Simulation summary

With DFT (PBEsol), we obtain for magnesium chromate(VI) (P21/c) (cell parameters taken from MgMoO4) a wavenumber of the lowest-lying optical phonon at the Brillouin zone centre (negative if imaginary) of 42.12 cm-1.
Calculations on P2Se (P21/m) (+1.5% equibiaxial strain in (001)) with PET-MAD-S 1.6+D3(BJ) (machine-learned potential) yield a wavenumber of the lowest-lying optical phonon at the Brillouin zone centre (negative if imaginary) of 76.89 cm-1.
Calculations on Ru2NbTi (Cmcm) with DFT (PBEsol) yield a wavenumber of the lowest-lying optical phonon at the Brillouin zone centre (negative if imaginary) of 102.3 cm-1.
Calculations on Zn3CdS3Te (P3m1) (-0.75% axial strain in the [1-100] direction) with PET-MAD-S 1.6 (machine-learned potential) yield a wavenumber of the lowest-lying optical phonon at the Brillouin zone centre (negative if imaginary) of 40.71 cm-1.
With optB88-vdW, we obtain for V2Nb (Fd-3m) a wavenumber of the lowest-lying optical phonon at the Brillouin zone centre (negative if imaginary) of 168.1 cm-1.
When unstrained Ge3N4 (Fd-3m) is measured, the refractive index is 2.4 (Brillouin scattering combined with laser ultrasonics). With DFT (PBEsol), we obtain for Ge3N4 (P31c) (+2.4% uniaxial strain along [11-20], other dimensions held) a wavenumber of the lowest-lying optical phonon at the Brillouin zone centre (negative if imaginary) of 113.1 cm-1, an average high-frequency dielectric constant of 5.313 and a long-wavelength index of refraction (isotropic average) of 2.305.
Calculations on Ni5Nb (Cmmm) with DFT (r2SCAN) yield a wavenumber of the lowest-lying optical phonon at the Brillouin zone centre (negative if imaginary) of 160.9 cm-1.
Calculations on CdHgSe2 (Pmn21) with DFT (r2SCAN) yield a wavenumber of the lowest-lying optical phonon at the Brillouin zone centre (negative if imaginary) of 17.60 cm-1, an orientation-averaged phonon thermal conductivity at room temperature of 0.863 W/mK and an orientation-averaged phonon thermal conductivity at room temperature for isotopically pure material of 0.866 W/mK.
Calculations on Sn4SrSe5 (Immm) with PET-MAD-S 1.6 (machine-learned potential) yield a wavenumber of the lowest-lying optical phonon at the Brillouin zone centre (negative if imaginary) of -70.52 cm-1.
With DFT (r2SCAN), we obtain for LaYMo2N6 (Pm) a wavenumber of the lowest-lying optical phonon at the Brillouin zone centre (negative if imaginary) of 55.20 cm-1, an average high-frequency dielectric constant of 7.236 and a long-wavelength index of refraction (isotropic average) of 2.690.
Calculations on Ba2ScO3F (P4/nmm) (-0.8% uniaxial strain along [001]) with PET-OMat-S (machine-learned potential) yield a wavenumber of the lowest-lying optical phonon at the Brillouin zone centre (negative if imaginary) of 43.25 cm-1.
Calculations on Ir2RhSc (P4/mmm) with hybrid DFT (HSE06) yield a wavenumber of the lowest-lying optical phonon at the Brillouin zone centre (negative if imaginary) of 124.6 cm-1.
Calculations on LaAgO (P4/nmm) with DFT (PBEsol) yield a wavenumber of the lowest-lying optical phonon at the Brillouin zone centre (negative if imaginary) of 44.27 cm-1.
Calculations on W2CuNi (P4/mmm) with PET-OMat-S (machine-learned potential) yield a wavenumber of the lowest-lying optical phonon at the Brillouin zone centre (negative if imaginary) of 97.46 cm-1.
Calculations on Li2H6PtO6 (P-3) (-2.25% biaxial strain in the (0001) plane) with HSE06+D3 yield a wavenumber of the lowest-lying optical phonon at the Brillouin zone centre (negative if imaginary) of 162.4 cm-1.
With DFT (PBEsol), we obtain for AgInSn (I4mm) a wavenumber of the lowest-lying optical phonon at the Brillouin zone centre (negative if imaginary) of 45.27 cm-1.
With DFT (PBEsol), we obtain for TaAu3S3Te (R3m) a wavenumber of the lowest-lying optical phonon at the Brillouin zone centre (negative if imaginary) of 30.95 cm-1.
With PET-OMat-S (machine-learned potential), we obtain for SnCdS2 (R-3m) (cell parameters taken from PbSnS2) a wavenumber of the lowest-lying optical phonon at the Brillouin zone centre (negative if imaginary) of -104.1 cm-1.
Calculations on cadmium(II) selenide (R3m) with PET-MAD-S 1.6 (machine-learned potential) yield a wavenumber of the lowest-lying optical phonon at the Brillouin zone centre (negative if imaginary) of 25.80 cm-1.
Calculations on Mo2TiSi3 (Amm2) (-0.75% uniaxial strain along [010]) with DFT (PBEsol) yield a wavenumber of the lowest-lying optical phonon at the Brillouin zone centre (negative if imaginary) of 97.26 cm-1.
With DFT (PBEsol), we obtain for TiZrGe (P4/nmm) a wavenumber of the lowest-lying optical phonon at the Brillouin zone centre (negative if imaginary) of 105.1 cm-1, an e-ph resistivity at room temperature (I ∥ ab) of 38.12 uOhm cm, a 300 K lattice-scattering resistivity along c of 47.56 uOhm cm, an e-ph coupling constant of 0.479 and an electron mean free path at room temperature of 4.014 nm.
With PET-OMat-S (machine-learned potential), we obtain for Ni4ZnAs3 (P-6m2) a wavenumber of the lowest-lying optical phonon at the Brillouin zone centre (negative if imaginary) of 78.09 cm-1.
Calculations on α-anhydrous magnesium chloride with SevenNet-l3i5+D3(BJ) (machine-learned potential) yield a wavenumber of the lowest-lying optical phonon at the Brillouin zone centre (negative if imaginary) of 153.3 cm-1.
With DFT (PBEsol), we obtain for PdWHf2 (P4/mmm) (+4.5% axial strain in the [110] direction) a wavenumber of the lowest-lying optical phonon at the Brillouin zone centre (negative if imaginary) of 82.13 cm-1.